DFT results

With DFT (r2SCAN), we obtain for BaBiF₆ (R-3m) (at 8 GPa) a volume strain ε_V of -10.11 %.
With hybrid DFT (HSE06), we obtain for Ni9GeSb2 (P4/mmm) (-3% uniaxial strain along [001], other dimensions held) a computed energy gap of 0.00 eV.
Calculations on rhombohedral Bi (+0.75% shear strain between [1-100] and [11-20]) with DFT (r2SCAN) yield a strain energy of 0.113 meV/atom and a shear stress of 0.144 GPa.
Calculations on ZrZnPbAl (Pmmm) (-2.4% biaxial strain in the (001) plane, other dimensions held) with DFT-PBEsol (remark: doubtful) yield an average band velocity magnitude at E_F of 5.815 10⁵ m/s.
Calculations on Ba3SrFe2O6 (C2) with DFT (r2SCAN) yield a heat of formation of -2.41 eV/atom.
Calculations on HgN3 (P21/c) (at 2 GPa) with PET-OMat-S+D3(BJ) (machine-learned potential) yield a volume per atom of 15.7 A^3/atom.
Calculations on VNi3Se4 (P-42m) with optB88-vdW yield a near-Fermi-level density of states (DOS, window half-width ≈ 0.2 eV) of 1.056 states/eV per atom.
With hybrid DFT (HSE06), we obtain for BaPt₄Ag (F-43m) a near-Fermi-level density of states (DOS, window half-width ≈ 0.2 eV) of 0.394 states/eV per atom.
Calculations on W (Fd-3m) (+2.25% biaxial strain in the (001) plane) with PET-OMat-S (machine-learned potential) yield a volume per atom of 17.1 A^3/atom. As measured, unstrained W (Im-3m) has a volume of 15.85 Å³/atom (diffraction).
With vdW-DF, we obtain for AgSc2CSn (P4/mmm) (remark: doubtful: it includes the strain energy of another functional's geometry) a heat of formation of -0.35 eV/atom.
Calculations on Ba₃CaSe₄ (P4/mmm) with PET-OMat-S (machine-learned potential) yield a heat of formation of -1.98 eV/atom.
With DFT (r2SCAN), we obtain for Ni₆SiGe (R-3m) (+1.5% uniaxial strain along [0001], other dimensions held) a near-Fermi-level density of states (DOS, window half-width ≈ 0.4 eV) of 0.643 states/eV per atom, a strain energy of 2.833 meV/atom and a uniaxial stress (+ tensile, − compressive) of 5.600 GPa.
Calculations on TiVPt₂Se₈ (P2/m) with r2SCAN+rVV10 yield a net magnetization of 0.10 μB/atom.
Calculations on Rb2SbSeCl5 (I4mm) with DFT (r2SCAN) yield a volume per atom of 30.3 A^3/atom.
With hybrid DFT (HSE06), we obtain for B2 TiRu an elastic stiffness coefficient c44 of 107.8 GPa, a Voigt-Reuss-Hill Poisson ratio ν_VRH of 0.265, a v_L (polycrystal) of 6.982 km s⁻¹, a polycrystalline transverse sound velocity of 3.949 km s⁻¹ and a Debye temperature Θ_D from the average sound velocity of 539.2 K.
Calculations on MgZn₃Se₄ (Cc) with DFT-PBEsol yield a heat of formation of -0.79 eV/atom.